DFT results

When AuGa8 [I4/mmm] is calculated with DFT (PBEsol), the formation energy is -0.02 eV per atom.

We ran DFT (PBEsol) on Nb₆GaTe [Pm3̄] and found that its bulk modulus is 182 GPa.

When Li₂MnZr₂Cl₁₂ [P312] is calculated with a learned potential, at 300 K with vibrations, on a structure that the potential relaxed and DFT didn't, the volume at 300 K with vibrations by a learned potential is 22.78 Å³ per atom.

When Sr₂AsH [R3̄m] is calculated with r2SCAN meta-GGA, the magnetic moment is 0.00 μB per atom.

We ran r2SCAN meta-GGA on SrPbO₂ [R3̄m] (remark: without LO-TO splitting) and found that its highest zone-center phonon is 412 cm⁻¹.

When V2O5 [P4/n] is calculated with PBE0, the formation energy is -2.38 eV per atom. In experiments on V2O5 (Pmmn), the formation enthalpy is -1551 kJ/mol (powder, 298 K, standard enthalpy quoted from the CRC Handbook).

We ran r2SCAN+D4 on nitryl hexafluorobromate ((NO₂)BrF₆) [C2/m] and found that its static dielectric constant is 5.6.

We ran r2SCAN+rVV10 on stannous thiocyanate (Sn(SCN)₂) [P1̄] and found that its static dielectric constant is 14.8.

We ran r2SCAN+rVV10 on BaZn₂ [Imma] and found that its width of the hyperbolic range of photon energy is 0.00 eV, its chroma C* is 5, its lightness L* is 79, its redness a* is 0.00, its yellowness b* is -5 and its least plasma energy over polarisations is 3.39 eV.

When RbOH [Cmc21] is calculated with PBEsol, fully quasi-harmonic, the mean linear thermal expansion at 300 K in the full quasi-harmonic approximation by PBEsol is 72.6 10⁻⁶/K.

When silver(I) iodide (AgI) [Fm3̄m] is calculated with r2SCAN+rVV10, the hole mass in the heaviest direction is 0.50 mₑ, the holes' distance to the next band at their edge is 0.00 eV, the electrons' least distance to the next band, among the states near their edge is 4.66 eV, the holes' least distance to the next band, among the states near their edge is 0.00 eV, the greatest mass of either carrier in any direction is 0.50 mₑ and the greater of the two carriers' density-of-states masses is 4.68 mₑ.

When Pt₃CuB [R3c] is calculated with r2SCAN meta-GGA, the formation energy is -0.19 eV per atom.

We ran r2SCAN meta-GGA on HfWB₂ [Amm2] and found that its magnetic moment is 0.00 μB per atom.

We ran r2SCAN meta-GGA on LuCo₃B₂ [P6/mmm] and found that its magnetic moment is 0.05 μB per atom.

When Y₂AlSi₂ [Immm] is calculated with DFT (PBE), the theoretical band gap is 0.00 eV.

When CsP2 [Cmcm] is calculated with r2SCAN+rVV10, the volume is 34.9 Å³ per atom.

When zircon-type yttrium arsenate (temperature: 300) is calculated with Boltzmann equation in PET-MAD, on a structure that the potential relaxed and DFT didn't, the share of the lattice thermal conductivity that is tunnelling between modes at 300 K by the Boltzmann equation in a learned potential is 3 %, the share of the heat-carrying phonons' scattering that is by four-phonon collisions at 300 K by the Boltzmann equation in a learned potential is 6 % and the free path beyond which half of the heat is carried at 300 K by the Boltzmann equation in a learned potential is 35.9 nm.

We ran DFT (PBE) on SrRh₂Ga₂ [I4/mmm] and found that its formation energy is -0.68 eV per atom.

When BaPd2P4 [I4/mmm] is calculated with r2SCAN+rVV10, the density is 5.70 g/cm³, the energy above competing phases is 7 meV/atom, the cohesive energy is 4.38 eV/atom and the states at Fermi level is 0.24 per eV per atom.

We ran vdW-DF3-opt2 on TiSCl [Pmmn] and found that its theoretical band gap is 0.00 eV.

When Li₃Ge [Fm3̄m] is calculated with DFT (PBEsol), the formation energy is -0.34 eV per atom.

We ran r2SCAN meta-GGA on BaPd2H4 [I4/mmm] and found that its density is 5.38 g/cm³, its cohesive energy is 3.14 eV/atom and its states at Fermi level is 0.133 per eV per atom.

We ran r2SCAN meta-GGA on Ba2TiPoO6 [Fm-3m] and found that its magnetic moment is 0.00 μB per atom.

We ran phonons alone in r2SCAN, at 300 K on Ni3InGaS2 [R-3m] and found that its mean free path of electrons at 300 K in r2SCAN is 10.2 nm.